Simulation summary

Experimentally, unstrained AlPO4 (I-4) has a volume of 12.94 Å³/atom (diffraction). Within PET-MAD-S 1.6 (machine-learned potential), AlPO4 (aluminum phosphate) (No. 82) (+2% (001) biaxial strain) is found to have a V/N of 15.9 Å³/atom. Within rigid-ion Morse (force field), SnSi3O8 (No. 65) (under uniaxial strain of -1.2% in the [100] direction) is found to have a strain energy per atom of 1.473 meV/atom and a uniaxial stress σ (positive in tension) of -4.326 GPa. As measured, PdH (Fm-3m) has a band gap of 0 eV (a metal, no gap). Within WC, PdH (Fm-3m) is found to have a calculated Eg of 0.00 eV. Ge2SbInTe5 (No. 156) was studied in HSEsol, where its calculated Eg^dir equals 0.873 eV.